GGA-PBEsol predicts that delafossite CuCoO2 (R-3m) (remark: without LO-TO splitting) has a maximum zone-center phonon frequency (no LO-TO splitting) of 689 1/cm.
HSE gives ScYTa$_{2}$O$_{8}$ (No. 3) (remark: without LO-TO splitting) a maximum zone-center phonon frequency (no LO-TO splitting) of 833 1/cm.
GGA-PBEsol predicts that CsRb$_{2}$I$_{3}$ (No. 164) (remark: without LO-TO splitting) has a maximum zone-center phonon frequency (no LO-TO splitting) of 88 1/cm.
spline MEAM (force field) predicts that omega-phase Ti (uniaxially strained by +1.2% along [1$\bar{1}$00]) (remark: without LO-TO splitting) has a maximum zone-center phonon frequency (no LO-TO splitting) of 213 1/cm.
PET-OMat-S (machine-learned potential) gives AgCdScSe$_{3}$ (No. 8) (remark: without LO-TO splitting) a maximum zone-center phonon frequency (no LO-TO splitting) of 277 1/cm.
r2SCAN+D3(BJ) gives β-GaSe (No. 194) ((10$\bar{1}$0) in-plane biaxial strain of +2%, no out-of-plane cell relaxation) (remark: without LO-TO splitting) a maximum zone-center phonon frequency (no LO-TO splitting) of 305 1/cm. In the lab, unstrained GaSe (hexagonal layered (beta), P63/mmc) shows a highest zone-centre phonon of 306.4 cm⁻¹ (single crystal, Raman scattering).
PET-MAD-S 1.6 (machine-learned potential) predicts that NaPS$_{2}$ (No. 15) (remark: without LO-TO splitting) has a maximum zone-center phonon frequency (no LO-TO splitting) of 473 1/cm.
GGA-PBEsol predicts that In$_{3}$Ga$_{2}$P$_{2}$Sb$_{3}$ (No. 160) (uniaxially strained by +1% along [0001]) (remark: without LO-TO splitting) has a maximum zone-center phonon frequency (no LO-TO splitting) of 307 1/cm.